Simulation summary

compound; symmetry; case; observed; theory; calculated band gap [eV]
cubic perovskite SrZrO3; -; +3% (111) biaxial strain; -; B3LYP; 4.8
BiYO2Te; I4mm; -; -; GW (G0W0@PBEsol); 1.5
2H-ZnSe; -; -; band gap = 2.83 eV (wurtzite); HSE03; 2.4
CLYC (Cs2LiYCl6); -; -; band gap = 7.5 eV (estimate from optical spectroscopy); WC; 4.8